Computed values

According to vdW-DF2, copper zinc silicon sulfide in Pmn2_1 has an energy of formation of -0.62 eV per atom. At the DFT (PBE) level, calcium hexaboride in Pm-3m shows an energy of formation of -0.41 eV per atom. Experimentally, it has a formation enthalpy of -28.6 kcal/mol (298 K). At the DFT-LDA level, ZrPt in Cmcm shows an energy of formation of -1.11 eV per atom. In experiments on it, the formation enthalpy is -190 kJ/mol. At the DFT (PBE) level, CrB-type nickel monoboride shows an energy of formation of -0.24 eV per atom. Measurements on it find a formation enthalpy of -46 kJ/mol (quoted from thermochemical reference data). At the B3LYP level, Cl1 Mo1 Na3 O4 in P4/nmm shows an energy of formation of -2.23 eV per atom. According to SCAN, chalcopyrite cadmium silicon arsenide in I-42d has an energy of formation of -0.17 eV per atom. Experimentally, it has a formation enthalpy of -74.5 kJ/mol. According to DFT (r2SCAN), As2 Cd4 I3 in Pa-3 has an energy of formation of -0.47 eV per atom. At the RPBE level, spinel LiTi2O4 in Fd-3m shows an energy of formation of -2.70 eV per atom. At the B3LYP level, magnesium thiogallate in C2/c shows an energy of formation of -1.09 eV per atom. At the optB88-vdW level, tetraberyllium boride in P4/nmm shows an energy of formation of -0.05 eV per atom. Experiment gives it a formation enthalpy of -18.8 kcal/mol (298 K). According to PET-OMat (a learned potential that was trained on PBE), at its own relaxed structure and not DFT's, InBr in Cmcm has an energy of formation of -0.70 eV per atom. When InBr (Cmcm) is measured, the formation enthalpy is -175.3 kJ/mol (298.15 K). At the optB86b-vdW level, cubic Laves phase LaIr2 shows an energy of formation of -0.74 eV per atom. At the rVV10 level, Ba2 Bi1 In1 Se5 in Cmc2_1 shows an energy of formation of -1.24 eV per atom. At the r²SCAN+rVV10 level, Ge1 Li2 Pb1 S4 in I-42m shows an energy of formation of -0.96 eV per atom. At the MS2 level, aluminate sodalite Ca4Al6WO16 in I-43m shows an energy of formation of -3.00 eV per atom. At the r²SCAN, corrected for spin-orbit coupling level, Br5 Pb2 Rb1 in I4/mcm shows an energy of formation of -1.26 eV per atom.